Simulation summary

Crystal & Space group & System & lab value & Method & Result \\
\hline
Ce2 O6 Zr1 & Immm & - & - & PBE & lattice constant a 3.799 Å; length of lattice vector b 5.350 Å; c-axis length 11.30 Å; ρ_calc 6.757 g/cc; mean nearest-neighbor separation 2.263 Å; shortest Ce–neighbor distance in the first coordination shell 2.336 Å \\
Al1 Bi1 O3 & R3m & (0001) in-plane biaxial strain of -2% & unstrained Al1 Bi1 O3 (perovskite, R3c): density = 8.201 g/cm³ (from unit-cell volume) & PBE & lattice constant a 5.312 Å; c-axis length 6.838 Å; ρ_calc 8.466 g/cc; mean nearest-neighbor separation 1.948 Å; shortest Al–neighbor distance in the first coordination shell 1.862 Å; longest center-to-vertex distance in the Al coordination polyhedron 1.970 Å \\
Fe1 Se1 Te1 & Pmn21 & (001) in-plane biaxial strain of +1% & - & PBE & lattice constant a 3.796 Å; length of lattice vector b 5.072 Å; c-axis length 6.009 Å; ρ_calc 7.532 g/cc; mean nearest-neighbor separation 2.455 Å; shortest Se–neighbor distance in the first coordination shell 2.426 Å \\
Cu2 Ga1 In1 O4 & P-3m1 & (0001) in-plane biaxial strain of +2.4% & - & PBEsol & lattice constant a 3.213 Å; c-axis length 11.39 Å; ρ_calc 6.124 g/cc; mean nearest-neighbor separation 1.902 Å; shortest In–neighbor distance in the first coordination shell 2.162 Å; longest center-to-vertex distance in the In coordination polyhedron 2.162 Å \\
Cs1 O9 W3 & P6/mmm & +1% strain applied along the [0001] axis & - & PBEsol & lattice constant a 7.418 Å; c-axis length 3.865 Å; ρ_calc 7.470 g/cc; mean nearest-neighbor separation 2.030 Å; shortest Cs–neighbor distance in the first coordination shell 3.339 Å; longest center-to-vertex distance in the Cs coordination polyhedron 4.182 Å \\
wurtzite GaP & - & - & GaP (P63mc): a = 3.839, c = 6.34 Å (nanostructure, powder X-ray diffraction); GaP (zinc blende, F-43m): density = 4.138 g/cm³ & r2SCAN & lattice constant a 3.842 Å; c-axis length 6.337 Å; ρ_calc 4.128 g/cc; mean nearest-neighbor separation 2.358 Å; shortest Ga–neighbor distance in the first coordination shell 2.358 Å; longest center-to-vertex distance in the Ga coordination polyhedron 2.369 Å \\
fcc Pd & - & external pressure of 3 GPa & Pd (Fm-3m) at ambient pressure: density = 12 g/cm³ (at STP); Pd (fcc, Fm-3m) at ambient pressure: a = 3.891 Å & r2SCAN & lattice constant a 3.891 Å; ρ_calc 11.99 g/cc; mean nearest-neighbor separation 2.752 Å; shortest Pd–neighbor distance in the first coordination shell 2.752 Å; longest center-to-vertex distance in the Pd coordination polyhedron 2.752 Å; relative change in volume ΔV/V0 -1.529 % \\
MgGeO3 & R32 & - & MgGeO3 (ilmenite, R-3): density = 4.97 g/cm³ & r2SCAN & lattice constant a 4.991 Å; c-axis length 13.35 Å; ρ_calc 5.013 g/cc; mean nearest-neighbor separation 1.927 Å; shortest Mg–neighbor distance in the first coordination shell 1.973 Å; longest center-to-vertex distance in the Mg coordination polyhedron 2.170 Å \\
S1 Sn1 & - & free-standing 2D crystal, +1.6% uniaxial strain along the shortest lattice vector & - & PBEsol & lattice constant a 4.104 Å; length of lattice vector b 4.053 Å; mean nearest-neighbor separation 2.554 Å; thickness between the outermost atoms 2.813 Å; shortest S–neighbor distance in the first coordination shell 2.554 Å; longest center-to-vertex distance in the S coordination polyhedron 2.801 Å \\
Al2 N5 Sc3 & Immm & (001) in-plane biaxial strain of -1% & - & PBEsol & lattice constant a 3.015 Å; length of lattice vector b 4.343 Å; c-axis length 15.29 Å; ρ_calc 4.293 g/cc; mean nearest-neighbor separation 2.113 Å; shortest N–neighbor distance in the first coordination shell 2.073 Å \\
Bi1 Ge1 S7 Sb3 & P3m1 & - & - & rVV10 & lattice constant a 3.983 Å; c-axis length 21.67 Å; ρ_calc 4.861 g/cc; mean nearest-neighbor separation 2.751 Å \\
Ba1 Cu2 Se4 Sn1 & Ama2 & (001) in-plane biaxial strain of -1% & Ba1 Cu2 Se4 Sn1 (Ama2): a = 11.101 Å (single crystal, 296 K, single-crystal X-ray diffraction, on the paper's own axes); unstrained Ba1 Cu2 Se4 Sn1 (orthorhombic, Ama2): density = 5.501 g/cm³ (calculated from X-ray cell) & PBE & lattice constant a 11.12 Å; length of lattice vector b 11.34 Å; c-axis length 6.897 Å; ρ_calc 5.342 g/cc; mean nearest-neighbor separation 2.590 Å; shortest Sn–neighbor distance in the first coordination shell 2.593 Å \\
Co1 Ni1 O3 & R-3 & (0001) in-plane biaxial strain of -1.5% & - & PBEsol & lattice constant a 4.710 Å; c-axis length 13.21 Å; ρ_calc 6.500 g/cc; mean nearest-neighbor separation 1.859 Å; shortest O–neighbor distance in the first coordination shell 1.850 Å; longest center-to-vertex distance in the O coordination polyhedron 1.982 Å \\
BeSO4 & I-4 & at 4 GPa & BeSO4 (I-4) at ambient pressure: a = 4.49, c = 6.9 Å (diffraction); BeSO4 (tetragonal, I-4) at ambient pressure: density = 2.443 g/cm³ & PBE & lattice constant a 4.369 Å; c-axis length 6.941 Å; ρ_calc 2.634 g/cc; mean nearest-neighbor separation 1.503 Å; shortest S–neighbor distance in the first coordination shell 1.480 Å; longest center-to-vertex distance in the S coordination polyhedron 1.480 Å \\
Co4 Mo1 Ni2 Ta1 & Amm2 & - & - & LDA & lattice constant a 4.050 Å; length of lattice vector b 5.093 Å; c-axis length 8.632 Å; ρ_calc 11.75 g/cc; mean nearest-neighbor separation 2.439 Å; shortest Ni–neighbor distance in the first coordination shell 2.400 Å \\
Ba2 La1 O6 Sb1 & C2/m & - & - & PBEsol & lattice constant a 10.52 Å; length of lattice vector b 6.072 Å; c-axis length 6.136 Å; ρ_calc 6.548 g/cc; mean nearest-neighbor separation 2.189 Å; cell angle beta (conventional cell) 125.2 ° \\
Ge1 N4 Si2 & Pm & -3% strain applied along the [100] axis & - & PBEsol & lattice constant a 7.525 Å; length of lattice vector b 2.977 Å; c-axis length 7.795 Å; ρ_calc 4.010 g/cc; mean nearest-neighbor separation 1.748 Å; shortest Ge–neighbor distance in the first coordination shell 1.791 Å \\
yellow-phase CsPbI3 & - & - & a = 10.434, b = 4.79, c = 17.761 Å (293 K, diffraction, on the paper's own axes) & PBEsol & lattice constant a 10.43 Å; length of lattice vector b 4.764 Å; c-axis length 17.65 Å; ρ_calc 5.461 g/cc; mean nearest-neighbor separation 3.293 Å \\
MnO2 & P42nm & +1% uniaxial strain along [110] & unstrained MnO2 (phase not stated): density = 5.08 g/cm³ & r2SCAN & lattice constant a 4.412 Å; c-axis length 2.848 Å; ρ_calc 5.208 g/cc; mean nearest-neighbor separation 1.862 Å; shortest Mn–neighbor distance in the first coordination shell 1.858 Å; longest center-to-vertex distance in the Mn coordination polyhedron 1.913 Å \\
Mo2 S3 Se1 & P3m1 & - & - & PBE+D3(BJ) & lattice constant a 3.179 Å; c-axis length 12.23 Å; ρ_calc 5.696 g/cc; mean nearest-neighbor separation 2.422 Å \\
SiGe & Cm & at 2 GPa & - & PBE & lattice constant a 14.13 Å; length of lattice vector b 3.945 Å; c-axis length 6.468 Å; ρ_calc 3.740 g/cc; mean nearest-neighbor separation 2.383 Å; shortest Ge–neighbor distance in the first coordination shell 2.371 Å \\
NbCoSn & F-43m & - & a = 5.947 Å (diffraction), density = 8.54 g/cm³ (MgAgAs type, X-ray density) & PBEsol & lattice constant a 5.891 Å; ρ_calc 8.790 g/cc; mean nearest-neighbor separation 2.551 Å; shortest Co–neighbor distance in the first coordination shell 2.551 Å; longest center-to-vertex distance in the Co coordination polyhedron 2.551 Å \\
Hf1 S4 Ti1 & P-3m1 & - & - & PBE+D3(BJ) & lattice constant a 3.493 Å; c-axis length 11.27 Å; ρ_calc 4.943 g/cc; mean nearest-neighbor separation 2.477 Å; shortest Ti–neighbor distance in the first coordination shell 2.439 Å; longest center-to-vertex distance in the Ti coordination polyhedron 2.439 Å \\
Ge2 Ni1 Ru1 & Pmc21 & (001) in-plane biaxial strain of -1.2% & - & r2SCAN & lattice constant a 3.123 Å; length of lattice vector b 6.119 Å; c-axis length 5.781 Å; ρ_calc 9.171 g/cc; mean nearest-neighbor separation 2.383 Å; shortest Ni–neighbor distance in the first coordination shell 2.356 Å \\